DFT results

We ran HSE on Sn2ZnIr2Ti2 (space group P-4m2) and found that its calculated least direct gap is 1.08 eV.
When CdCs2O2 (space group Ibam) is calculated with HSE, the calculated least direct gap is 2.90 eV, the density is 5.60 g/cm³ and the energy above competing phases is 15 meV/atom.
As measured, BeGeN2 (Pmc21) has a band gap of 4.9 eV (powder, diffuse reflectance). When BeGeN2 (space group I-42d) is calculated with r²SCAN, the calculated least direct gap is 3.85 eV.
We ran HSE on Ca(OH)F (space group Pmn21) and found that its calculated least direct gap is 6.92 eV, its density is 2.57 g/cm³ and its energy above competing phases is 7 meV/atom.
Measurements on BN (cubic, F-43m) find a density of 3.49 g/cm³ (polycrystal, compact pressed at 2440 C, no residual graphitic BN, water immersion). Measurements on BN (hexagonal (h-BN), P63/mmc) find a smallest direct gap of 6.4 eV (film, 300 K, photocurrent spectroscopy). We ran HSE on BN (space group R3m) and found that its calculated least direct gap is 6.12 eV, its density is 1.89 g/cm³ and its energy above competing phases is -1208 meV/atom.
We ran HSE on Li2GeTe2 (space group P-3m1) and found that its calculated least direct gap is 2.12 eV.
We ran HSE on Ca2HgP2 (space group Pmmn) and found that its calculated least direct gap is 1.00 eV and its density is 4.80 g/cm³.
We ran HSE on BaKSeCl (space group R3m) and found that its calculated least direct gap is 2.99 eV.
When HfNa2F6 (space group P21/c) is calculated with HSE, the calculated least direct gap is 9.30 eV.
When NbBa2TlO6 (space group Fm-3m) is calculated with HSE, the calculated least direct gap is 4.09 eV, the density is 7.49 g/cm³ and the energy above competing phases is -23 meV/atom.
When Ruddlesden-Popper Sr2TiO4 (space group I4/mmm) is calculated with HSE, the calculated least direct gap is 3.71 eV.
We ran HSE on ZrAsBr (space group Pmmn) and found that its calculated least direct gap is 0.98 eV.
We ran HSE on Sr3Cu2CN4 (space group P-4m2) and found that its calculated least direct gap is 1.65 eV.
We ran HSE on cubic ScF3 and found that its calculated least direct gap is 9.31 eV.
We ran r²SCAN on Dy2OSe2 (space group Pnma) (remark: 4f levels left out) and found that its calculated least direct gap is 2.16 eV.
We ran HSE on LiAuF6 (space group R-3) and found that its calculated least direct gap is 4.29 eV.
When SnK2F6 (space group P31c) is calculated with HSE, the calculated least direct gap is 7.87 eV and the calculated band gap with spin-orbit coupling is 7.87 eV.
We ran HSE on InKO2 (space group R-3m) and found that its calculated least direct gap is 3.94 eV.
When ScTl4NaO4 (space group I-4) is calculated with HSE, the calculated least direct gap is 3.07 eV.
We ran HSE on ReAlSi (space group I4mm) and found that its calculated least direct gap is 1.40 eV.
We ran HSE on AlLaCa2O5 (space group P4mm) and found that its calculated least direct gap is 4.65 eV.
In experiments on RhPS (pyrite type), the density is 6.14 g/cm³ (298 K, X-ray density). We ran HSE on RhPS (space group Pca21) and found that its calculated least direct gap is 2.56 eV, its density is 6.18 g/cm³ and its energy above competing phases is -226 meV/atom.
In the lab, ZrHg3S2Cl6 (monoclinic) shows a density of 5.13 g/cm³ (X-ray density). When ZrHg3S2Cl6 (space group P21/c) is calculated with HSE06+D3, the calculated least direct gap is 4.10 eV, the calculated band gap with spin-orbit coupling is 3.93 eV, the density is 5.24 g/cm³ and the energy above competing phases is -30 meV/atom.
As measured, TaBiBa2O6 (R-3) has a band gap of 3.2 eV (film, 40 nm, optical absorption). When rhombohedral TaBiBa2O6 is calculated with HSE, the calculated least direct gap is 3.64 eV, the calculated band gap with spin-orbit coupling is 2.98 eV, the density is 8.05 g/cm³ and the energy above competing phases is 25 meV/atom.
When AuCuK2I4 (space group Fmm2) is calculated with r2SCAN+rVV10, the calculated least direct gap is 2.60 eV.
We ran r²SCAN on NbTaNa2O6 (space group P21/c) and found that its calculated least direct gap is 2.82 eV.
When SrLiSb (space group Pnma) is calculated with HSE, the calculated least direct gap is 1.18 eV and the calculated band gap with spin-orbit coupling is 1.00 eV.
When AgSr2LiSb2 (space group P-6m2) is calculated with HSE, the calculated least direct gap is 1.31 eV.
When Sn2Tc5ReAs12 (space group Fmm2) is calculated with HSE, the calculated least direct gap is 1.24 eV and the calculated band gap with spin-orbit coupling is 1.10 eV.
When InRbO2 (space group P63/mmc) is calculated with HSE, the calculated least direct gap is 3.84 eV.
When BiHfRb3S2 (space group Imm2) is calculated with HSE, the calculated least direct gap is 2.45 eV.
When SrHgO2 (space group P63/mmc) is calculated with HSE, the calculated least direct gap is 4.03 eV, the calculated band gap with spin-orbit coupling is 4.01 eV, the density is 6.52 g/cm³ and the energy above competing phases is -193 meV/atom.